[r2SCAN0] chalcopyrite InCuTe2: volume = 30.1 Å³/atom; vs measured: volume = 29.33 Å³/atom (diffraction)
[SCAN] rhombohedral B6P [R-3m, rhombohedral]: lattice constant a = 5.962 Å, lattice constant c = 11.801 Å; vs measured: a = 5.992, c = 11.861 Å (rhombohedral, ceramic, hexagonal setting, powder X-ray diffraction)
[HSE06+D3] perovskite GaNdO3: Debye temperature = 520 K; vs measured: Debye temperature = 514.2 K (77 K, from elastic constants, ultrasonic elastic constants)
[r2SCANh] rhombohedral FeBiO3: formation energy = -1.53 eV/atom
[G0W0@r2SCAN] monoclinic Li2MoO6Te [P21/c, monoclinic], r²SCAN-relaxed geometry: computed least direct gap = 5.30 eV
[HSEsol] monoclinic Mo2FeBi3O12: formation energy = -1.67 eV/atom
[PBE+U] cubic Mo4GaS8 [F-43m, cubic]: lattice constant a = 10.361 Å; vs measured: a = 9.74 Å (diffraction)
[r2SCAN] orthorhombic ScNdO3 [Pnma, orthorhombic]: isotropic shear modulus = 88.6 GPa, isotropic Poisson's ratio = 0.282, elastic constant C44 = 90.3 GPa
[r2SCAN] rock salt LiBr: isotropic shear modulus = 18.5 GPa, isotropic Young's modulus = 45.5 GPa, isotropic Poisson's ratio = 0.228, elastic constant C11 = 48.0 GPa, elastic constant C12 = 17.8 GPa, elastic constant C13 = 17.8 GPa; vs measured: shear modulus = 15.02 GPa (NaCl structure, polycrystal, 298 K, Voigt-Reuss-Hill average of single-crystal constants, from single-crystal elastic constants), Young's modulus = 37.67 GPa (NaCl structure, polycrystal, 298 K, Voigt-Reuss-Hill average of single-crystal constants, from single-crystal elastic constants), Poisson's ratio = 0.256 (298 K, isotropic value quoted from compiled elastic data), C11 = 39.2 GPa (300 K), C12 = 18.8 GPa (rock salt, single crystal)
[MS2] zinc blende CuBr: elastic constant C33 = 56.8 GPa, elastic constant C44 = 16.5 GPa, elastic constant C66 = 16.5 GPa; vs measured: C44 = 14.7 GPa
[MS2] AuBe5-type ZrNi5 [F-43m]: lattice constant a = 6.634 Å; vs measured: a = 6.708 Å (powder, X-ray diffraction)
[vdW-DF2] K3GdF6 [P21/c] (remark: without LO-TO splitting): highest zone-center phonon frequency = 434 cm-1
[PBE+D3] orthorhombic TaBiO4: volume = 14.0 Å³/atom; vs measured: volume = 13.72 Å³/atom (diffraction)
[RPBE] fluorite-type SrCl2 [Fm-3m, cubic]: computed band gap = 5.33 eV; vs measured: band gap = 7.5 eV (Cl K and L2)
[PBE] hcp Tm [P63/mmc]: bulk modulus = 46 GPa; vs measured: bulk modulus = 44.5 GPa (hcp, 300 K)
[revPBE+D3] zircon-type LuVO4 [I41/amd]: lattice constant a = 7.045 Å, lattice constant c = 6.249 Å; vs measured: a = 7, c = 6.21 Å (ZrSiO4 type)
[rVV10] monoclinic V6O13 [C2/m, monoclinic]: spin moment of V = 0.72 μB, spin moment of O = 0.10 μB
[rVV10] Cs2NaBiCl6 [Fm-3m]: volume = 31.8 Å³/atom; vs measured: volume = 31.87 Å³/atom (298 K, diffraction)
[PBEsol] Nb3Ir [Pm-3n]: lattice constant a = 5.111 Å; vs measured: a = 5.131 Å (A15, 298 K)
[BEEF-vdW] orthorhombic PdK2Se10 [Pbam, orthorhombic]: volume = 32.3 Å³/atom
[QSGW] zinc blende GaP, r²SCAN-relaxed geometry: computed band gap = 2.69 eV; vs measured: band gap = 2.3 eV (p-type)
[PBE] Cu3N [Pm-3m]: lattice constant a = 3.828 Å; vs measured: a = 3.817 Å (anti-ReO3)
[r2SCANh] hcp Zn: volume = 14.6 Å³/atom; vs measured: volume = 15.21 Å³/atom (diffraction)
[BEEF-vdW] tetragonal CsO2 [I4/mmm]: volume = 26.0 Å³/atom; vs measured: volume = 24.55 Å³/atom (diffraction)
[revPBE] chalcopyrite AlAgTe2: volume = 32.3 Å³/atom; vs measured: volume = 29.31 Å³/atom (diffraction)
[r2SCAN+rVV10] triclinic K2Mn(SO4)2·2H2O [P-1, triclinic]: volume = 11.5 Å³/atom; vs measured: volume = 11.94 Å³/atom (diffraction)
[vdW-DF2] alpha-Fe2O3 [R-3c]: isotropic shear modulus = 60.2 GPa, isotropic Young's modulus = 160 GPa, isotropic Poisson's ratio = 0.326, elastic constant C11 = 261 GPa, elastic constant C12 = 126 GPa, elastic constant C13 = 93.9 GPa; vs measured: shear modulus = 91 GPa (hematite, 298 K, isotropic average), Young's modulus = 228 GPa (298 K), Poisson's ratio = 0.318 (hematite, sample density 5.007 g/cm3, from sound velocities), C11 = 355.9 GPa (single crystal, 298 K, ultrasonic)
[vdW-DF-cx] quartz-type GaAsO4: lattice constant a = 4.970 Å, lattice constant c = 11.487 Å; vs measured: a = 4.986, c = 11.375 Å (α-quartz structure, 173 K, diffraction)
[rev-vdW-DF2] ZrIrSn [P-62c]: formation energy = -0.76 eV/atom
[BLYP] normal spinel Fe2ZnO4: spin moment of Fe = 3.61 μB, spin moment of O = 0.08 μB; vs measured: ordered moment = 4 μB (for Fe, 4.2 K)
[revPBE] hexagonal AuEuSb [P63/mmc, hexagonal]: volume = 28.1 Å³/atom; vs measured: volume = 26.70 Å³/atom (diffraction)
[PBEsol] X2-Y2SiO5 [C2/c, monoclinic]: electronic permittivity = 3.57; vs measured: electronic permittivity = 3.16 (greatest principal value, infrared generalized ellipsometry)